orthorhombic As4N6O in Pnnm, #58; HSE06+BSE; BSE refractive index at 589 nm: 2.133
orthorhombic chromium diarsenide in Pnn2, #34, pressurized to 7.5 GPa; r2SCAN; calculated energy band gap: 0.00 eV
CrInO4 in P-3m1, on the lattice of MoInO4; DD-r2SCANH; calculated direct band gap: 4.838 eV
Zr7Rh6 in R-3m; r2SCAN; calculated energy band gap: 0.00 eV
YTi2N3 in I4/mmm, +2% biaxial strain in the (001) plane; PBEsol; cell volume per atom: 11.4 Å3/atom
orthorhombic MgPbZn2Te4 in Amm2, #38; PET-MAD-S 1.6 (machine-learned potential); formation energy from the elements: -0.57 eV per atom
monoclinic C6H3Cl3 in C2/c, #15, pressurized to 1 GPa; rVV10; harmonic mean of the directional hole effective masses: 1.612 mₑ
1T-Li2NiO2, up-up-down spin configuration; PBEsol+SOC; total magnetic moment per atom: 0.13 Bohr magnetons per atom
monoclinic La3Cu2Sn4 in C2/m, #12, under biaxial strain of +2% in the (100) plane; r2SCAN; cell volume per atom: 27.4 Å3/atom
Ca2LaPt2PdGa3 in Amm2; PBEsol (remark: doubtful: the result may have an error that comes from the set-up or the analysis); mean first-shell distance at the Ga site: 2.894 Å
monoclinic Rb2Pt4SeS5 in Cm, #8; HSE06 (remark: doubtful: two programs disagree under PBEsol); harmonic mean of the directional hole effective masses: 1.541 mₑ
monoclinic Cd3Cu3TeS3Se2 in Cm, #8; SevenNet-l3i5 (machine-learned potential); cell volume per atom: 24.0 Å3/atom
monoclinic ZnBH5 in C2/c, #15; r2SCAN; cell volume per atom: 8.3 Å3/atom
tetragonal Ti2Cu3 in I4/mmm, #139; vdW-DF-C09; total magnetic moment per atom: 0.09 Bohr magnetons per atom
tetragonal Ag2CuAl in P4/mmm, #123; HISS (remark: doubtful: it relaxed to a cell whose proportions differ from the given one's by over 8%); single-crystal elastic constant C44: 74.95 GPa
trigonal Ta3MoN2 in P-3m1, #164, ordering with P-3m1 symmetry, 25% of pairs unlike; r2SCAN; average DOS within approximately ±0.4 eV of the Fermi level: 0.519 states/eV per atom; relative energy vs. P3m1 ordering: 1.066 meV per atom
MgAgAlSe3 in Cm, -3% uniaxial strain along [010]; PET-OMat-S (machine-learned potential); energy relative to the unstrained structure: 3.775 meV per atom; uniaxial stress (+ tensile, − compressive): -1.567 GPa
triclinic BiTe2I4 in P-1, #2; LDA; calculated energy band gap: 0.37 eV
tetragonal YbFe2Ge2 in I4/mmm, #139, NSP calculation; r2SCAN+rVV10; cell volume per atom: 15.6 Å3/atom
orthorhombic perovskite magnesium metagermanate; GW (G₀W₀@r2SCAN); calculated energy band gap: 5.74 eV; vs measured: MgGeO3 (Pbca): optical gap = 5.68 eV (polycrystal, 295 K, diffuse reflectance)
orthorhombic Cd3Be2S5 in Imm2, #44; PBEsol+D3(BJ); harmonic mean of the directional hole effective masses: 0.437 mₑ
orthorhombic LaZrAgN in Cmcm, #63, under biaxial strain of +2% in the (100) plane, other dimensions fixed; vdW-DF-C09; average DOS within approximately ±0.2 eV of the Fermi level: 0.649 states/eV per atom
orthorhombic Ba7Al3O2 in Cmmm, #65; HSE06; calculated energy band gap: 0.00 eV
orthorhombic-I ZrO2 in Pbca, +0.8% biaxial strain in the (001) plane; r2SCANh; calculated direct band gap: 5.251 eV; vs measured: unstrained ZrO2 (monoclinic, P21/c): smallest direct gap = 5.3 eV (electron energy loss spectroscopy)
monoclinic HgAlInS2Te2 in C2, #5; PET-MAD-S 1.6 (machine-learned potential); bulk modulus: 32 GPa
ZrSn3S5Te3 in P3m1, at 0.5 GPa; r2SCAN+D3(BJ); cell volume per atom: 25.8 Å3/atom
cubic PdAl2 in Fm-3m, #225, under biaxial strain of -0.5% in the (110) plane; r2SCAN; cell volume per atom: 17.1 Å3/atom
C8H6N2O2Se4 in P-1; rVV10; harmonic mean of the directional hole effective masses: 0.396 mₑ
orthorhombic CoPd4In in Cmmm, #65, fixed AuPd4In cell; PBEsol; speed of sound (longitudinal, polycrystalline): 4.128 km s⁻¹; transverse wave speed cT in a polycrystalline solid: 1.989 km s⁻¹; ΘD (elastic): 265.9 K
trigonal In5GaP6 in P3m1, #156, under biaxial strain of +2% in the (0001) plane; PBEsol; energy relative to the unstrained structure: 8.459 meV per atom; mean biaxial stress (tension positive): 2.687 GPa
tetragonal HgAt2 in I-42d, #122; HSE06; cell volume per atom: 48.3 Å3/atom
monoclinic Sc8MnCu2 in C2/m, #12; LDA; calculated energy band gap: 0.00 eV